Calculated properties

With DFT (PBE), we obtain for InTaO3 [P4mm] an atomic volume of 17 Å3/atom. With HSE06 hybrid DFT, we obtain for Ti2GeO6 [C2] an atomic volume of 15 Å3/atom. With r2SCAN meta-GGA, we obtain for Ba1 La1 Li1 O6 W1 [I$\bar{4}$] an atomic volume of 13 Å3/atom. With r2SCAN+rVV10, we obtain for Cl1 Cu1 Ga2 Se3 [Cm] an atomic volume of 24 Å3/atom. Calculations on O12 Sr1 Tl2 V4 [P4/mmm] with r2SCAN+rVV10 yield an atomic volume of 18 Å3/atom. Calculations on B1 Be1 Ho1 Os1 [P2$_1$2$_1$2$_1$] with DFT (PBE) yield an atomic volume of 13 Å3/atom. With r2SCAN+rVV10, we obtain for BaTeO$_3$ (barium tellurite) [R3m] an atomic volume of 17 Å3/atom. In the lab, BaTeO3 (P21/m) shows a volume of 18.76 Å³/atom (diffraction). Calculations on Ni3 O4 Sr1 [Pm$\bar{3}$n] with DFT (PBE) yield an atomic volume of 11 Å3/atom. With r2SCAN+rVV10, we obtain for Co1 Mn1 S2 [P$\bar{4}$m2] an atomic volume of 19 Å3/atom. With r2SCAN meta-GGA, we obtain for B2 La1 Os2 [Fddd] an atomic volume of 15 Å3/atom. With r2SCAN meta-GGA, we obtain for B3 Bi1 Ca4 O10 [Cm] an atomic volume of 13 Å3/atom. Calculations on CsRbLu2O4 [P2/c] with HSE06 hybrid DFT yield an atomic volume of 17 Å3/atom. Calculations on BeAl2O4 [Pnma] with HSE06 hybrid DFT yield an atomic volume of 8 Å3/atom. In the lab, it shows a volume of 8.14 Å³/atom (diffraction). Calculations on rock-salt stannous sulfide with HSEsol yield an atomic volume of 23 Å3/atom. When it is measured, the volume is 24.39 Å³/atom (diffraction). Calculations on Br2 Cl8 I1 Sb1 [P$\bar{1}$] with r2SCAN+D4 yield an atomic volume of 30 Å3/atom. With r2SCAN meta-GGA, we obtain for double perovskite NaLa$_2$OsO$_6$ an atomic volume of 13 Å3/atom. As measured, NaLa2OsO6 (P21/c) has a volume of 13.38 Å³/atom (294 K, diffraction).